First-principles data

Cu₂CdSiTe₂Se₂ [No. 42] by GW (G0W0 from r²SCAN) → calculated min. direct gap 1.24 eV, calculated E_g^SOC 1.16 eV, calculated SOC-corrected minimum direct gap 1.16 eV
Fr₃FeH₆ [No. 225] by HSE06 hybrid DFT → calculated min. direct gap 2.86 eV, calculated E_g^SOC 2.81 eV
C₁₃H₅Cl₄N₂S [No. 2] by r²SCAN+rVV10 → calculated min. direct gap 0.86 eV
Cs6Br3Cl2 [C2/m] by HSE06 hybrid DFT → calculated min. direct gap 0.86 eV
Rb₂LiHg₃F₁₂ [No. 148] by HSE06 hybrid DFT → calculated min. direct gap 3.23 eV, calculated E_g^SOC 2.17 eV
Cu₂GaAlSe₂S₂ [No. 5] by GW (G0W0 from r²SCAN) → calculated min. direct gap 2.23 eV, calculated E_g^SOC 2.22 eV, calculated SOC-corrected minimum direct gap 2.22 eV
BaCuSeF [No. 129], with r2SCAN cell and atomic positions by G0W0 from r²SCAN, plus r²SCAN's shift by spin-orbit coupling → calculated min. direct gap 2.86 eV [lab value: band gap = 3.0 eV (P4/nmm, 298 K, bulk, undoped)]
Ag7AsS6 [P213], on the r2SCAN structure by G0W0 from PBE → calculated min. direct gap 1.45 eV
CuGaCl₄ [No. 112] by GW (G0W0 from r²SCAN) → calculated min. direct gap 4.56 eV, calculated E_g^SOC 4.48 eV, calculated SOC-corrected minimum direct gap 4.50 eV
Cs₆I₅ [No. 12] by HSE06 hybrid DFT → calculated min. direct gap 0.74 eV, calculated E_g^SOC 0.58 eV
Ag₂CdGeS₄ [No. 33] by GW (G0W0 from r²SCAN) → calculated min. direct gap 2.27 eV, calculated E_g^SOC 2.24 eV, calculated SOC-corrected minimum direct gap 2.24 eV [lab value: band gap = 2.32 eV (UV/vis/NIR diffuse reflectance), band gap = 2.32 eV (orthorhombic, Pna2_1)]
CsVSeS₂ [No. 2] by HSE06 hybrid DFT → calculated min. direct gap 1.75 eV